Calculated properties

PBEsol run on Al2AsO8P (space group I-4), ε_biax = +1.2% in the (001) plane finished: lattice parameter a = 7.270 Å, lattice parameter c = 14.88 Å, density = 2.431 g/cm^3, average nearest-neighbor distance ⟨dNN⟩ = 1.636 Å, shortest center-to-vertex distance in the P coordination polyhedron = 1.534 Å, first-shell P bond distance (max.) = 1.535 Å
PBE+U run on CoGd2Ni2Si6 (space group P2/m) finished: lattice parameter a = 6.940 Å, b-axis lattice constant = 3.717 Å, lattice parameter c = 6.945 Å, lattice angle β of the conventional cell = 95.90 °
r2SCAN run on HfMo3N6Nb2 (space group P3m1), [1-100] axis strained uniaxially by +1.5% finished: lattice parameter a = 2.940 Å, lattice parameter c = 17.23 Å, density = 9.580 g/cm^3, average nearest-neighbor distance ⟨dNN⟩ = 2.205 Å, shortest center-to-vertex distance in the Mo coordination polyhedron = 2.189 Å, first-shell Mo bond distance (max.) = 2.211 Å
r2SCAN run on ordered NbAs0.25P0.75 (space group C2) finished: lattice parameter a = 4.763 Å, b-axis lattice constant = 11.52 Å, lattice parameter c = 4.763 Å, density = 6.857 g/cm^3, average nearest-neighbor distance ⟨dNN⟩ = 2.545 Å, lattice angle β of the conventional cell = 90.40 °
PBEsol run on AlCo (space group P213), ε_biax = +4.5% in the (111) plane finished: lattice parameter a = 4.631 Å, density = 5.768 g/cm^3, average nearest-neighbor distance ⟨dNN⟩ = 2.404 Å, shortest center-to-vertex distance in the Al coordination polyhedron = 2.347 Å, first-shell Al bond distance (max.) = 2.963 Å, out-of-plane strain ε⊥ for the (111) orientation = -3.484 % [lab value: unstrained AlCo (Pm-3m): density = 6.1 g/cm³]
PBE+D3(BJ) run on Sb2Te3 (space group R-3m) finished: lattice parameter a = 4.274 Å, lattice parameter c = 29.82 Å, density = 6.614 g/cm^3, average nearest-neighbor distance ⟨dNN⟩ = 3.035 Å, shortest center-to-vertex distance in the Sb coordination polyhedron = 3.006 Å, first-shell Sb bond distance (max.) = 3.150 Å [lab value: a = 4.264 Å (rhombohedral layered (R-3m), hexagonal cell), density = 6.5 g/cm³ (rhombohedral)]
r2SCAN run on Al3As2Sb (space group P3m1), ε_biax = -0.5% in the (0001) plane finished: lattice parameter a = 4.100 Å, lattice parameter c = 20.45 Å, density = 3.933 g/cm^3, average nearest-neighbor distance ⟨dNN⟩ = 2.501 Å, shortest center-to-vertex distance in the Sb coordination polyhedron = 2.587 Å, first-shell Sb bond distance (max.) = 2.669 Å
PBE run on MoSi6TaV (space group P2), ε_biax = -2.4% in the (001) plane finished: lattice parameter a = 4.565 Å, b-axis lattice constant = 6.341 Å, lattice parameter c = 4.705 Å, density = 6.890 g/cm^3, average nearest-neighbor distance ⟨dNN⟩ = 2.472 Å, shortest center-to-vertex distance in the Si coordination polyhedron = 2.450 Å
PBEsol run on AsBrNi2 (space group P-6m2), external pressure of 5 GPa finished: lattice parameter a = 3.523 Å, lattice parameter c = 5.573 Å, density = 7.546 g/cm^3, average nearest-neighbor distance ⟨dNN⟩ = 2.418 Å, shortest center-to-vertex distance in the Ni coordination polyhedron = 2.366 Å, first-shell Ni bond distance (max.) = 2.574 Å
PBE run on CoDy2P2 (space group P-3m1) finished: lattice parameter a = 3.898 Å, lattice parameter c = 14.50 Å
r2SCAN run on AsGa3O12P2 (space group C2), ε_biax = -0.8% in the (001) plane finished: lattice parameter a = 8.567 Å, b-axis lattice constant = 4.854 Å, lattice parameter c = 11.26 Å, density = 3.816 g/cm^3, average nearest-neighbor distance ⟨dNN⟩ = 1.624 Å, shortest center-to-vertex distance in the O coordination polyhedron = 1.528 Å
LDA run on PtNi3Si4 (space group R3), at 3 GPa finished: lattice parameter a = 6.442 Å, lattice parameter c = 7.790 Å, density = 8.604 g/cm^3, average nearest-neighbor distance ⟨dNN⟩ = 2.336 Å, shortest center-to-vertex distance in the Ni coordination polyhedron = 2.313 Å, first-shell Ni bond distance (max.) = 2.888 Å
PBEsol run on MoN4NbTi2 (space group P4/mmm), external pressure of 4 GPa finished: lattice parameter a = 3.015 Å, lattice parameter c = 8.502 Å, density = 7.317 g/cm^3, average nearest-neighbor distance ⟨dNN⟩ = 2.107 Å, shortest center-to-vertex distance in the Ti coordination polyhedron = 2.078 Å, first-shell Ti bond distance (max.) = 2.173 Å
rev-vdW-DF2 run on MoPdTe4 (space group P-3m1) finished: lattice parameter a = 3.851 Å, lattice parameter c = 11.89 Å, density = 7.747 g/cm^3, average nearest-neighbor distance ⟨dNN⟩ = 2.735 Å
rev-vdW-DF2 run on W2Mo2Se3Te5 (space group P3m1) finished: lattice parameter a = 3.447 Å, lattice parameter c = 27.36 Å, density = 8.460 g/cm^3, average nearest-neighbor distance ⟨dNN⟩ = 2.659 Å, shortest center-to-vertex distance in the W coordination polyhedron = 2.723 Å, first-shell W bond distance (max.) = 2.724 Å
PBE run on Pb3Se4Sn (space group Cmmm), ε_biax = -1.5% in the (001) plane finished: lattice parameter a = 8.600 Å, b-axis lattice constant = 12.15 Å, lattice parameter c = 4.411 Å, density = 7.613 g/cm^3, average nearest-neighbor distance ⟨dNN⟩ = 3.028 Å, shortest center-to-vertex distance in the Se coordination polyhedron = 3.002 Å
PBE run on ordered Sc0.6Al0.4N (space group R-3m), ε_biax = +1.6% in the (0001) plane finished: lattice parameter a = 3.136 Å, lattice parameter c = 37.27 Å, density = 4.063 g/cm^3, average nearest-neighbor distance ⟨dNN⟩ = 2.176 Å, shortest center-to-vertex distance in the Al coordination polyhedron = 2.134 Å, first-shell Al bond distance (max.) = 2.136 Å
PBEsol run on AlGa2In3N6 (space group P31m), [0001] axis strained uniaxially by +1.5% finished: lattice parameter a = 5.760 Å, lattice parameter c = 5.563 Å, density = 6.181 g/cm^3, average nearest-neighbor distance ⟨dNN⟩ = 1.976 Å, shortest center-to-vertex distance in the Ga coordination polyhedron = 1.935 Å, first-shell Ga bond distance (max.) = 2.032 Å
PBE run on Mg2Zn3O5 (space group Imm2) finished: lattice parameter a = 3.277 Å, b-axis lattice constant = 16.35 Å, lattice parameter c = 4.576 Å, density = 4.399 g/cm^3, average nearest-neighbor distance ⟨dNN⟩ = 1.991 Å
PBE+U run on Co8Gd3Mg (space group R3m) finished: lattice parameter a = 5.049 Å, lattice parameter c = 24.83 Å
PBE run on ordered Zr0.25Ti0.75Si (space group Pmm2) finished: lattice parameter a = 3.681 Å, b-axis lattice constant = 7.495 Å, lattice parameter c = 4.578 Å, density = 4.565 g/cm^3, average nearest-neighbor distance ⟨dNN⟩ = 2.620 Å
PBE run on Cr5Fe7Y (space group Imm2) finished: lattice parameter a = 4.720 Å, b-axis lattice constant = 8.267 Å, lattice parameter c = 8.311 Å
PBE run on CoGeNiSi (space group P21), ε_biax = -1.6% in the (001) plane finished: lattice parameter a = 4.503 Å, b-axis lattice constant = 4.482 Å, lattice parameter c = 4.672 Å, density = 7.691 g/cm^3, average nearest-neighbor distance ⟨dNN⟩ = 2.352 Å, shortest center-to-vertex distance in the Ni coordination polyhedron = 2.344 Å
PBE+U run on AgGeMnO4 (space group P6222) finished: lattice parameter a = 6.345 Å, lattice parameter c = 8.087 Å